First-principles data

[GGA-PBE] SnSi2CGe2(100) surface (space group Imm2), 3.8 Å thick: electron affinity = 4.07 eV
[r²SCAN] HfO2 (space group Pbca): mean atomic volume = 11.5 A^3/atom [measured: volume = 11.04 Å³/atom (diffraction)]
[r²SCAN] Al4SbPAs2 (space group Pm): calculated bandgap energy = 1.24 eV
[PET-OMAD-S (machine-learned potential)] In2AlAs2Sb (space group P3m1): E_f = -0.18 eV atom⁻¹
[MACE-MPA-0 (machine-learned potential)] Zr3CN (space group R3c), substitutional Se impurity at the N site (Se_{N}), 1-in-6 replacement: substitutional energy = 2.30 eV
[PW91+U] CrSBr (space group Pmmn), freestanding sheet, 2-layer-thick film: magnetization M = 1.00 μB per atom
[r²SCAN] Heusler TiFe2Sn: mean atomic volume = 13.4 A^3/atom [measured: volume = 13.96 Å³/atom (diffraction)]
[vdW-DF-C09] YScInN3, (010)-oriented slab, thickness: approx. 7 Å, indexing: ordered cell: E_vac − E_VBM = 3.86 eV
[RPBE] PdAl, (001)-oriented slab, ~7 Å thick, outermost Al replaced by Pt: mean density of states in a window of roughly ±0.2 eV centred on EF = 0.406 states/eV per atom
[HSE06@PBE] MgCdZn2Te4 (space group Cm): calculated Eg^dir = 1.873 eV
[LAK] β-TaNO (remark: doubtful: it includes the strain energy of another functional's geometry): E_f = -2.21 eV atom⁻¹
[PET-OMat-S (machine-learned potential)] Na2Au2PbGe (space group Cm): bulk elastic modulus = 40 GPa
[HSE06@PBE] Zn2SiO4 (space group I-42d), neutral Si vacancy, 28-atom cell (remark: doubtful): calculated width of the largest electronic gap close to EF = 1.986 eV [measured: undoped Zn2SiO4 (willemite, R-3): band gap = 5.4 eV]
[GGA-PBE] FeCo2(0001) surface (space group P-3m1), 18.5 Å thick: mean density of states in a window of roughly ±0.2 eV centred on EF = 1.188 states/eV per atom, spin polarization near EF = -70.14 %, max. atomic spin moment ms = 2.502 Bohr magnetons
[GGA-PBE] CsRbGa2S4 (space group C2), (100) surface, 14.1 Å film: electron affinity = 2.29 eV
[HSE] W2CrN3 (space group P1): max. atomic spin moment ms = 2.666 Bohr magnetons
[GGA-PBEsol] AgCuI2(11-20) surface (space group P3m1), 6.5 Å thick: E_vac − E_VBM = 5.35 eV
[PET-MAD-S 1.6 (machine-learned potential)] Au2Ag7In3 (space group Amm2): θD from the mean sound velocity = 168.2 K
[PET-OMAD-S (machine-learned potential)] WGeSi (space group I4mm): mean atomic volume = 14.1 A^3/atom
[r2SCAN+D3(BJ)-ATM] Ag2S (space group Pn-3m): Γ-point frequency of the computational cell's topmost phonon branch = 378.3 cm^-1
[optB88-vdW] PtAsBr (space group P3m1), freestanding sheet, 4-layer-thick film (remark: doubtful): mean density of states in a window of roughly ±0.2 eV centred on EF = 0.186 states/eV per atom
[r2SCAN+D3(BJ)] Mo3WS4Se4 (space group R3m): calculated width of the largest electronic gap close to EF = 0.952 eV, calculated energy gap between occupied and unoccupied states = 0.952 eV
[GGA-PBEsol] Co2TiSnO6 (space group R3): mean density of states in a window of roughly ±0.4 eV centred on EF = 0.557 states/eV per atom, spin polarization near EF = -97.69 %, max. atomic spin moment ms = 2.540 Bohr magnetons
[PET-MAD-S 1.6 (machine-learned potential)] SrZn2N2(11-20) surface (space group P-3m1), 7.1 Å thick: surface energy γ = 1.19 J/m²
[rev-vdW-DF2] GeIn2Te4 (space group R3m): mean density of states in a window of roughly ±0.2 eV centred on EF = 0.258 states/eV per atom
[PBE+D3(BJ)] CdI2-type HfSe2, substitutional P impurity at the Se site (P_{Se}), 1-in-18 replacement: lattice parameter a = 3.707 Å, c lattice constant = 6.029 Å, average nearest-neighbor distance at the 3-coordinate dopant site = 2.525 Å, ΔV_atom/V_atom = -1.979 %
[vdW-DF-cx] Ni3Sn2Sb2(001) surface (space group C2/m), 10.2 Å thick: mean density of states in a window of roughly ±0.2 eV centred on EF = 0.486 states/eV per atom
[GGA-PBEsol] rock-salt CsCl (space group Fm-3m), neutral Cl interstitial, 32-atom cell, Cs-rich: formation energy E_f = 5.34 eV
[GGA-PBEsol] CaCoNiP2 (space group I-4m2), (100) surface, 7.7 Å film: surface energy γ = 1.43 J/m²
[GGA-PBE] Ta3In5 (space group Im-3m): mean density of states in a window of roughly ±0.4 eV centred on EF = 0.827 states/eV per atom
[r2SCAN+D4] AuLiZn2 (space group Fm-3m): mean density of states in a window of roughly ±0.4 eV centred on EF = 0.261 states/eV per atom
[DFT-LDA] Ge2SiN4 (space group Cc), neutral vacancy on the N sublattice (V_{N}) (site 2 of 4), 28-atom supercell (remark: doubtful): net spin magnetization integrated over the cell = 0.312 Bohr magnetons, max. atomic spin moment ms = 0.068 Bohr magnetons